Computed values

Task: estimate the GFN1-xTB (tight binding) result for 4H-silver (P6₃/mmc, hexagonal) (+2% strain applied along the [11-20] axis).
Answer: atomic volume 19.0 Å3/atom
Measurements on unstrained Ag (P63/mmc) find a volume of 18.04 Å³/atom (diffraction).

Task: estimate the DFT-PBEsol result for orthorhombic TiNbSb (Pnma, orthorhombic).
Answer: lowest ω_opt(Γ) (< 0 if imaginary) 45.01 cm⁻¹

Q: What does DFT-PBEsol give for Hf8SiC3 (R-3m)?
A: The atomic volume is 17.6 Å3/atom.

Task: estimate the DFT-r2SCAN result for hexagonal tungsten carbide (biaxially strained by +1.5% in the (11-20) plane).
Answer: density of electronic states g(E) within roughly 0.2 eV on either side of the Fermi level 0.124 states/eV per atom, strain energy per atom 13.13 meV atom⁻¹ and mean in-plane stress σ∥ (positive = tensile) 13.32 GPa

Q: What does HSE06+D3 give for Bi2Sb2STe5 (R3m) (+2% uniaxial strain along [11-20])?
A: The atomic volume is 32.1 Å3/atom.

Task: estimate the DFT (LDA) result for trigonal VTaSiC₃ (P3m1, trigonal).
Answer: density of electronic states g(E) within roughly 0.2 eV on either side of the Fermi level 0.485 states/eV per atom

Task: estimate the DFT-HSE06 result for cubic HfFe₄Cu (F-43m, cubic).
Answer: incompressibility 125 GPa

Task: estimate the optPBE-vdW result for EuNiGa6 (P4/mmm) (remark: doubtful).
Answer: spin polarization ratio near the Fermi energy 32.36 %

Q: What does DFT-PBEsol give for rhombohedral Hg₂Mg₅S₄Se₃ (R3m, rhombohedral) (biaxially strained by +1.5% in the (11-20) plane)?
A: The calculated smallest direct gap is 0.228 eV.

Q: What does PBEsol+DMFT give for Co2MnGa (P4/mmm) (P4/mmm order with 67% unlike pairs)?
A: The maximum long-time d-shell magnetic moment in the paramagnetic phase is 3.400 Bohr magnetons and the largest unscreened (instantaneous) d-shell local moment is 3.589 Bohr magnetons.

Task: estimate the DFT-r2SCAN result for monoclinic LaInCdTeSe₂ (Pm, monoclinic).
Answer: mh* (harmonic average over directions) 0.654 m0

Q: What does DFT-HSE06 give for orthorhombic CaLaGaPb (Amm2, orthorhombic)?
A: The density of electronic states g(E) within roughly 0.2 eV on either side of the Fermi level is 0.398 states/eV per atom, the average Fermi velocity is 4.201 10⁵ m/s, the VRH shear modulus G is 29.98 GPa, the Young's modulus E in the Hill approximation is 74.33 GPa, the Poisson's ratio from the Hill-averaged bulk and shear moduli is 0.239 and the longitudinal sound velocity vl (polycrystalline) is 3.742 km/s.

Q: What does r2SCAN+rVV10 give for trigonal W₃VSe₃Te₅ (P3m1, trigonal)?
A: The density of electronic states g(E) within roughly 0.4 eV on either side of the Fermi level is 0.124 states/eV per atom, the spin polarization ratio near the Fermi energy is 20.34 % and the largest local spin magnetic moment μ_spin is 1.178 Bohr magnetons.

Q: What does optB88-vdW give for monoclinic ZrMoSe₄ (Cm, monoclinic) (in the TiMoSe₄ lattice)?
A: The calculated bandgap energy is 0.00 eV.

Task: estimate the rev-vdW-DF2 result for triclinic Cd₃Hg₅O₈ (P1, triclinic) (under 8 GPa).
Answer: calculated smallest direct gap 0.613 eV

Q: What does rVV10 give for trigonal W₅MoN₆ (P3m1, trigonal)?
A: The calculated bandgap energy is 0.00 eV.

Task: estimate the SevenNet-0 (machine-learned potential) result for monoclinic Mg₂Zn₂S₃Se (C2/m, monoclinic).
Answer: formation enthalpy -0.93 eV atom⁻¹

Task: estimate the DFT-r2SCAN result for tetragonal IrNi₆Au (P4/mmm, tetragonal) (in the IrNi₆Cu lattice).
Answer: calculated bandgap energy 0.00 eV

Task: estimate the DFT-PBEsol result for orthorhombic Al₆N₃P₂As (Pmm2, orthorhombic) (under 16 GPa).
Answer: calculated bandgap energy 0.00 eV

Task: estimate the PBEsol+D3(BJ) result for NaClF (I4/mmm) (-1.6% biaxial strain in the (110) plane) (remark: doubtful: the cell may not be fully relaxed).
Answer: calculated bandgap energy 1.91 eV

Task: estimate the DFT-PBEsol result for wurtz-stannite Cu₂FeSiS₄ (parallel spin configuration).
Answer: unit cell dimension a 7.281 angstrom, b lattice parameter 6.287 angstrom, unit-cell edge length c 6.046 angstrom, crystallographic density Dx 4.071 g/cm3 and average nearest-neighbour interatomic distance 2.192 angstrom
In the lab, Cu2FeSiS4 (Pmn21) shows a = 7.416, b = 6.412, c = 6.14 Å (single crystal, 295 K, single-crystal X-ray diffraction, on the paper's own axes). In the lab, Cu2FeSiS4 (orthorhombic, Pmn21) shows a density of 3.85 g/cm³ (calculated from X-ray cell).

Q: What does DFT-r2SCAN give for WTi8 (I4/mmm)?
A: The density of electronic states g(E) within roughly 0.2 eV on either side of the Fermi level is 1.894 states/eV per atom.

Q: What does PBEsol+SOC give for trigonal Fe₂Co (P-3m1, trigonal)?
A: The calculated bandgap energy is 0.00 eV.

Q: What does optB86b-vdW give for tetragonal Zr₅Te₄ (I4/m, tetragonal)?
A: The density of electronic states g(E) within roughly 0.2 eV on either side of the Fermi level is 0.631 states/eV per atom.